Calculated properties

compound  symmetry  system  experiment  method  remark  result
Ba2 Mn1 Se4  I4/mmm  -  -  GGA-PBEsol  not the ground state; doubtful: it relaxed to a cell whose proportions differ from the given one's by over 8%  magnetic moment 0.00 μB/atom
strontium cobalt tungstate  Fm3̄m  -  -  HSE  -  magnetic moment 0.30 μB/atom
Ca1 S3 Sn2  P3̄m1  pressure: 1.5 GPa  -  PBEsol+D3(BJ)  -  volume 22.3 Å³/atom
Hg3ZnS2Se2  P3m1  -  -  r2SCAN0  -  computed smallest direct gap 1.254 eV
Cu1 K7 O4  Imm2  -  -  MACE-MPA-0 (machine-learned potential)  doubtful: it relaxed to a cell whose proportions differ from the given one's by over 8%  lowest optical phonon at the zone centre (negative if imaginary) 17.61 cm⁻¹
Al1 Ni12 Sb3  P4/mmm  -  -  r²SCAN  -  formation energy -0.18 eV/atom
stannite Cu2ZnGeSe4  I-42m  -  a = 5.61 Å (reported as stannite, Cu/Zn disorder likely, X-ray diffraction), density = 5.54 g/cm³ (tetragonal stannite, calculated from X-ray cell)  r²SCAN  -  lattice constant a 5.579 Å; lattice constant c 11.19 Å; density 5.541 g/cm³; mean distance to the nearest neighbour 2.405 Å; shortest distance from Se to its first shell of neighbours 2.392 Å; longest distance from Se to its first shell of neighbours 2.477 Å
Ca1 O4 Sr1  C2/m  pressure: 12 GPa  -  TASK  doubtful  hole mass (harmonic mean over directions) 2.135 m_e
Cu1 In1 O1  P2₁/m  pressure: 3 GPa  -  r²SCAN  -  density of states within about 0.4 eV of the Fermi level 0.138 states/eV per atom
Pb5SiO8  P-1  -  -  HSE  -  computed smallest direct gap 3.449 eV; median energy of the optical transitions 6.518 eV
Ba1 Bi1 P1 Ru2  I4mm  -  -  GGA-PBEsol  -  elastic constant C33 62.30 GPa; elastic constant C44 34.87 GPa; Poisson's ratio (Hill average) 0.295; longitudinal speed of sound in a polycrystal 3.679 km/s; transverse speed of sound in a polycrystal 1.985 km/s; elastic Debye temperature 234.2 K
C8O4Te2  Pnnm  +2% biaxial strain in the (001) plane  -  HSE06+D3  -  computed band gap 1.71 eV
Ir1 Pt2 Sc4 Zn1  R3̄m  -  -  BEEF-vdW  -  density of states within about 0.2 eV of the Fermi level 0.622 states/eV per atom
CaOF  C2/m  +1.2% biaxial strain in the (001) plane  -  HSE  doubtful  hole mass (harmonic mean over directions) 6.695 m_e
cubic strontium tin oxide  Pm3̄m  -  SrSnO3 (Pnma): volume = 13.07 Å³/atom (diffraction)  PET-MAD-S 1.6 (machine-learned potential)  -  volume 13.4 Å³/atom
cerous bromide  Cmcm  -  -  r2SCAN+D3(BJ)  -  largest spin moment on one atom 0.983 μB